## sudburyite (PdSb) in P6₃/mmc
HSE results
density of states within about 0.2 eV of the Fermi level: 0.340 states/eV per atom
mean Fermi velocity: 10.57 10⁵ m/s

## Ru6Al5Si in Cmmm
BLYP results
remark: doubtful: it includes the strain energy of another functional's geometry
formation energy: -0.60 eV per atom

## AuNCO in Pm, on the lattice of AgNCO
r2SCAN50 results
calculated smallest direct gap: 3.916 eV
median energy of the optical transitions: 7.547 eV

## Cu2HgSnS4 in I-42m, at 8 GPa
r²SCAN results
median energy of the optical transitions: 3.852 eV

## LiSnNO in Pmmn
r2SCAN-L results
remark: doubtful
hole mass (harmonic mean over directions): 0.864 m_e

## Pd₁₂Sn₃Sb in Fmm2
PET-MAD-S 1.6 (machine-learned potential) results
remark: without LO-TO splitting
highest zone-center phonon: 195 cm⁻¹

## Na3AlF6 in I4/mmm
DFT-LDA results
remark: doubtful: it includes the strain energy of another functional's geometry
formation energy: -3.17 eV per atom
lab value: Na3AlF6 (P21/c): formation enthalpy -3301.2 kJ/mol

## InTe in Fm-3m
N12-SX results
volume: 29.5 Å³ per atom
lab value: volume 29.22 Å³/atom (diffraction)

## CsAlSe₂ in Immm, at 8 GPa
M06-HF results
calculated smallest direct gap: 8.252 eV

## BaCdSeTe in R3m
PET-MAD-S 1.6 (machine-learned potential) results
formation energy: -1.34 eV per atom

## Cs₂Ca₂PAs in P4mm
DFT-LDA results
volume: 33.1 Å³ per atom

## Fe₇Pt in I4/mmm
PBEsol+DMFT results
largest lasting moment of a d shell in the paramagnet: 2.230 μB
largest instantaneous moment of a d shell: 2.589 μB

## Ga₆PAs₅ in C2, +1% uniaxial strain along [100]
GGA-PBEsol results
electron effective mass: 0.04 electron masses

## Sc3AlN4 in P2/m
PET-OMAD-S (machine-learned potential) results
volume: 10.5 Å³ per atom

## NbAu₂Zn in Fm3̄m
WC results
density of states within about 0.2 eV of the Fermi level: 0.628 states/eV per atom
mean Fermi velocity: 4.205 10⁵ m/s

## Li₂Sn₂Se₃ in C2/m
optB88-vdW results
volume: 25.1 Å³ per atom